{"formula": "ZrTi2N3", "sg": "P-3m1", "case": "biaxially strained by +3% in the (0001) plane", "xc": "RPBE", "density of states within about 0.2 eV of the Fermi level [states/eV per atom]": 0.384}
{"formula": "Zn6MoWN8", "sg": "Pm", "case": "+1.5% biaxial strain in the (010) plane", "xc": "r2SCAN", "volume [Å³/atom]": 12.4}
{"formula": "FeCl2", "sg": "Fm-3m", "xc": "rev-vdW-DF2", "remark": "not the ground state", "mean Fermi velocity [10⁵ m/s]": 0.429, "spin polarisation near the Fermi level [%]": -100, "largest spin moment on one atom [μB]": 3.505, "energy relative to the R-3m structure [meV/atom]": 381.4, "measured": "FeCl2 (hexagonal, R-3m): ordered moment 4.4 μB (for Fe, neutron diffraction)"}
{"formula": "Ge2SiC", "sg": "Pmm2", "xc": "PBE", "remark": "without LO-TO splitting", "top optical phonon [cm-1]": 736}
{"formula": "ordered NiZnP0.5As0.5", "sg": "P4mm", "xc": "PBEsol", "density [g/cm³]": 7.485, "mean distance to the nearest neighbour [Å]": 2.350, "lattice constant a [Å]": 3.430, "lattice constant c [Å]": 6.674, "mean distance from the P site to its 5 nearest neighbours [Å]": 2.453}
{"formula": "MgPbAl4O8", "sg": "F-43m", "xc": "r2SCAN", "remark": "without LO-TO splitting", "top optical phonon [cm-1]": 856}
{"formula": "LiNiP2O7", "sg": "C2", "case": "biaxially strained by +0.8% in the (100) plane", "xc": "HSEsol", "net moment [μB/atom]": 0.09}
{"formula": "PbSiN2", "sg": "P-6m2", "xc": "rev-vdW-DF2", "lattice constant a [Å]": 3.549, "lattice constant c [Å]": 6.003, "density [g/cm³]": 6.679, "mean distance to the nearest neighbour [Å]": 2.049}
{"formula": "PbCdSeTe", "sg": "R3m", "case": "-1.5% (0001) biaxial strain, out-of-plane dimension fixed", "xc": "PBE", "remark": "doubtful: the gap is so narrow that the bands may be crossed or inverted", "calculated band gap [eV]": 0.04}
{"formula": "In2GaAl3N6", "sg": "Cm", "xc": "PET-MAD-S 1.6 (machine-learned potential)", "energy of formation [eV/atom]": -0.93}
{"formula": "Y2SiWO8", "sg": "I-4", "case": "under uniaxial strain of +1.5% in the [001] direction", "xc": "HSE06@PBE", "calculated band gap [eV]": 4.71}
{"formula": "hexagonal diamond Si", "sg": "P63/mmc", "case": "+2.4% uniaxial strain along [1-100], other dimensions held", "xc": "SCC-DFTB (tight binding)", "calculated smallest direct gap [eV]": 0.959, "measured": "unstrained Si (Fd-3m): smallest direct gap 3.4 eV (298 K, at Γ)"}
{"formula": "FeTeS", "sg": "P21/c", "case": "under uniaxial strain of +2% in the [010] direction", "xc": "PET-OMAD-S (machine-learned potential)", "energy relative to the unstrained cell [meV/atom]": 3.901, "uniaxial stress, positive in tension [GPa]": 3.628}
{"formula": "NiFe2", "sg": "Fm-3m", "xc": "MACE-MPA-0 (machine-learned potential)", "energy of formation [eV/atom]": 0.50}
{"formula": "ordered Ta0.5Nb0.5N", "sg": "P-6m2", "case": "P-6m2-ordered, unlike-pair fraction 62%", "xc": "PBE", "density of states within about 0.4 eV of the Fermi level [states/eV per atom]": 0.089, "energy relative to the P-6m2 order with 25% unlike pairs [meV/atom]": 0.388}
{"formula": "ordered Fe3Ge0.5Si0.5", "sg": "P4/mmm", "xc": "PBEsol", "volume [Å³/atom]": 11.2}
{"formula": "Nb2AlC MAX phase", "case": "biaxially strained by +1% in the (11-20) plane", "xc": "PBEsol", "calculated band gap [eV]": 0.00, "measured": "unstrained Nb2AlC (P63/mmc): band gap 0 eV (a metal, no gap)"}
{"formula": "ordered Ga0.5In0.5P0.5Sb0.5", "sg": "R3m", "case": "under uniaxial strain of -0.8% in the [0001] direction", "xc": "revPBE+D3", "remark": "doubtful: so small a gap may close between the k-points", "calculated band gap [eV]": 0.07}
{"formula": "rutile GeO2", "sg": "P42/mnm", "case": "biaxially strained by -0.5% in the (001) plane", "xc": "HSE06@PBE", "calculated band gap [eV]": 3.48, "measured": "unstrained GeO2 (rutile, P42/mnm): band gap 4.68 eV (10 K, optical absorption)"}
{"formula": "Mn2O3", "sg": "R-3c", "case": "treated as non-magnetic", "xc": "PBEsol", "volume [Å³/atom]": 8.4, "measured": "Mn2O3 (Ia-3): volume 10.44 Å³/atom (diffraction)"}
{"formula": "ordered In0.5GaAl0.5O3", "sg": "R3", "case": "under uniaxial strain of -1.5% in the [1-100] direction", "xc": "PBEsol", "remark": "doubtful", "hole mass (harmonic mean over directions) [m_e]": 1.465}
{"formula": "Ni4TiSiO8", "sg": "F-43m", "xc": "rigid-ion Morse (force field)", "volume [Å³/atom]": 10.1}
{"formula": "GdCo9Si4", "sg": "I4/mcm", "xc": "PBE+U", "energy of formation [eV/atom]": -0.48}
{"formula": "Ba2TiSnO6", "sg": "P4/mmm", "xc": "PBEsol", "volume [Å³/atom]": 13.4}